formula & symmetry & case & theory & remark & result & observed \\
\hline
GdLuO$_3$ & P3m1 & on the lattice of GdScO3 & PBEsol & - & largest single-site spin moment (m$_{max}$) 6.767 μB & - \\
FeNiP & Pm & +1% biaxial strain in the (010) plane & PBEsol & - & largest single-site spin moment (m$_{max}$) 2.118 μB & - \\
CsMnI$_3$ (cesium manganese triiodide) & P6$_3$/mmc & -3.6% biaxial strain in the (0001) plane & r2SCAN & - & largest single-site spin moment (m$_{max}$) 4.448 μB; elastic strain energy 12.56 meV/atom; direction-averaged in-plane stress σ$_{ip}$ (positive for tension) -1.451 GPa & unstrained CsMnI3 (P63/mmc): ordered moment = 3.7 μB (powder, for Mn, neutron diffraction) \\
EuNi2As2 & I4/mmm & - & SCAN & - & largest single-site spin moment (m$_{max}$) 6.549 μB & - \\
Ti2MnNb6O21 & Cm & - & r2SCAN & - & largest single-site spin moment (m$_{max}$) 2.830 μB & - \\
HfZr2VS8 & P3m1 & - & LDA & - & largest single-site spin moment (m$_{max}$) 1.062 μB & - \\
MnTiO$_4$ & Cmmm & +2.4% biaxial strain in the (100) plane & LDA & - & largest single-site spin moment (m$_{max}$) 2.511 μB; elastic strain energy 19.49 meV/atom; direction-averaged in-plane stress σ$_{ip}$ (positive for tension) 13.48 GPa & - \\
La$_2$Mn$_5$C$_4$ & Fmmm & - & PBE & - & largest single-site spin moment (m$_{max}$) 1.840 μB & - \\
HfTiV$_2$O$_8$ & Pm & +2.4% biaxial strain in the (010) plane, other dimensions held & PBEsol & - & largest single-site spin moment (m$_{max}$) 0.916 μB & - \\
ScMn$_2$SbO$_6$ & Fm$\bar{3}$m & - & PBE & not the ground state & largest single-site spin moment (m$_{max}$) 4.565 μB & ScMn2SbO6 (R3): ordered moment = 4.62 μB (for Mn, 4 K, neutron powder diffraction) \\
V$_2$GeO$_4$F$_2$ & Pnma & -2% biaxial strain in the (100) plane & r2SCAN & - & largest single-site spin moment (m$_{max}$) 1.519 μB; elastic strain energy 3.187 meV/atom & - \\
TaMn$_2$ & P6$_3$/mmc & -1% biaxial strain in the (10-10) plane & PBEsol & doubtful & largest single-site spin moment (m$_{max}$) 0.000 μB & - \\
Mn$_3$NiAs & P4/mmm & - & PBEsol & not the ground state; doubtful & largest single-site spin moment (m$_{max}$) 4.092 μB & - \\
Co$_3$ZnF$_8$ & P2/m & -3% uniaxial strain along [010] & WC & - & largest single-site spin moment (m$_{max}$) 2.622 μB & - \\
La$_2$RuAlO$_6$ & P4/mmm & at 7.5 GPa & PBEsol & doubtful & largest single-site spin moment (m$_{max}$) 0.002 μB & - \\
Gd$_2$Ru$_3$Ge$_5$ & Ibam & - & PBE+U & - & largest single-site spin moment (m$_{max}$) 6.910 μB & - \\
alpha-cobaltous sulfate & - & spins alternating (001) planes & PBEsol & - & largest single-site spin moment (m$_{max}$) 2.669 μB & CoSO4 (CrVO4 type, Cmcm): ordered moment = 3.3 μB (for Co) \\
Ba2LaRuO6 & P-1 & - & r2SCAN & - & largest single-site spin moment (m$_{max}$) 2.099 μB & ordered moment = 1.96 μB (powder, for Ru, neutron diffraction) \\
Ca$_4$AuMnO$_6$ & Cmcm & - & r2SCAN & - & largest single-site spin moment (m$_{max}$) 3.970 μB & - \\
CoMg$_5$O$_6$ & P3m1 & - & PBE & - & largest single-site spin moment (m$_{max}$) 2.562 μB & - \\
CoNi$_5$O$_6$ & P$\bar{3}$m1 & -1.2% biaxial strain in the (0001) plane & SCAN & - & largest single-site spin moment (m$_{max}$) 2.571 μB & - \\
cubic perovskite KNiF3 & Pm-3m & -2.4% uniaxial strain along [110] & mBJ & - & largest single-site spin moment (m$_{max}$) 1.849 μB & unstrained KNiF3 (cubic, Pm-3m): ordered moment = 2.2 μB (for Ni, 4.2 K) \\
Cs$_2$CuCr$_3$F$_{12}$ & R$\bar{3}$m & - & r2SCAN & - & largest single-site spin moment (m$_{max}$) 2.970 μB & - \\
Fe$_4$Se$_3$F$_5$ & Cmcm & - & HSE06 & not the ground state & largest single-site spin moment (m$_{max}$) 3.407 μB & - \\